According to PBEsol, the (100) facet of La2SbO2 (I4/mmm, #139) (8.0 Å slab) (remark: doubtful) has a vacuum work function of 3.00 eV.
At the PBEsol level, the (100) facet of GdVO4 (gadolinium vanadate) (I41/amd, #141) (7.2 Å slab) shows an E_surf of 0.53 J/m².
According to PBEsol+D3(BJ), a neutral Li interstitial in Be3CdZn3S7 (R3m) (42-atom cell, from the pure elements) (remark: doubtful: it includes the strain energy of another functional's geometry) has an E_form of 0.25 eV.
According to vdW-DF, W substituting for Mo (site 1 of 2) in α-NiMoO4 (C2/m) (12.5% W) has a total spin moment per cell of 16 μ_B and a largest on-site spin moment of 1.571 μ_B.
According to HSE03, the (11-20) facet of Mg2HgZn2Se5 (R3m, #160) (6.2 Å slab) has a valence band maximum below the vacuum level of 6.11 eV.
At the SG4 level, the (100) surface of ZnIn5Ga4 (C2/m) (8.4 Å film) (remark: doubtful: it includes the strain energy of another functional's geometry) shows an E_surf of 0.56 J/m².
At the r2SCAN level, BaTa2S6 (C2/m, #12) shows an E_form of -1.34 eV atom⁻¹.
At the rMS-RPBEl level, HfNi2Si2 (I4/mmm, #139) shows a DOS within ~0.4 eV of EF of 0.543 states/eV per atom.
According to SOGGA, In4SbTe3 (I4/mmm, #139) (remark: doubtful: it includes the strain energy of another functional's geometry) has an E_form of -0.21 eV atom⁻¹.
At the PBEsol level, the Pd_Hg defect in metacinnabar (mercury sulfide) (site fraction 1/16) (remark: doubtful: the moment doesn't fit the electron count, so bands are partly filled on this k-mesh) shows a total spin moment per cell of 0.518 μ_B and a largest on-site spin moment of 0.179 μ_B.
At the r2SCAN+SOC level, the As_Sb defect in Y5Sb3 (P63/mcm, #193) (site fraction 1/12) (remark: doubtful: it includes the strain energy of another functional's geometry) shows a substitution energy E_sub of -0.26 eV.
At the HISS level, CaMg5La2 (C2/m, #12) shows a DOS within ~0.4 eV of EF of 0.606 states/eV per atom.
At the r2SCAN+SOC level, W substituting for Mo in Ti4MoC4N (R-3m) (1 in 4) shows a DOS within ~0.4 eV of EF of 0.318 states/eV per atom.
At the HSE06 level, the (110) facet of Cu5Al4 (I4/mmm, #139) (11.1 Å slab) shows a DOS within ~0.2 eV of EF of 0.321 states/eV per atom.
According to PBEsol+DMFT, Ir2Co (C2/m) has a largest lasting magnetic moment of any d shell in the paramagnetic regime of 0.605 μ_B and an instantaneous d-shell moment (maximum over sites) of 1.595 μ_B.
According to r2SCAN, AuBi2Te (R-3m, #166) has a cell length a of 4.351 Å and a unit-cell edge length c of 21.43 Å.
According to HISS, the neutral V_O defect (site 1 of 5) in Ca2CrPO7 (Cm, #8) (calculated in a cell of 33 atoms) has a calculated HOMO-LUMO gap of 1.145 eV, a total spin moment per cell of 5 μ_B and a largest on-site spin moment of 2.167 μ_B.
At the r2SCAN+D3(BJ)-ATM level, Ti2NbGe (P21/m, #11) shows an E_form of -0.41 eV atom⁻¹.
At the PET-OMat-S (machine-learned potential) level, Sc substituting for Ti (next to 2 Ir and 6 Ru) in Ti6Ru5Ir (Immm) (1 in 12) shows a substitution energy E_sub of 0.04 eV.
At the HSE06+D3(BJ) level, a two-dimensional (2D) nanosheet of ZrSeTe (C2/m, #12) (1L) shows a calculated bandgap energy of 0.41 eV.
According to PBEsol, Mg5ZnS5Se (R3) has a direction-averaged hole mass mh (harmonic mean) of 0.630 m_e and a formation energy referenced to the R3 phases of Zn6S5Se and Mg6S5Se of 10.74 meV per atom.
According to SCAN+rVV10, the S_O defect (3-fold site) in Sr2Ta2O7 (strontium pyrotantalate) (C2/m, #12) (site fraction 1/21) has a calculated max. energy gap near EF of 4.026 eV and a calculated HOMO-LUMO gap of 4.026 eV. As measured, undoped Sr2Ta2O7 (Cmcm) has a band gap of 4.6 eV.
According to HSE06+D3(BJ), HfZr4Se7Te3 (P3m1, #156) has a DOS within ~0.4 eV of EF of 0.153 states/eV per atom.
At the PBEsol level, the (010) surface of Sr2AgAl (P21/m) (4.7 Å film) shows an E_surf of 0.65 J/m².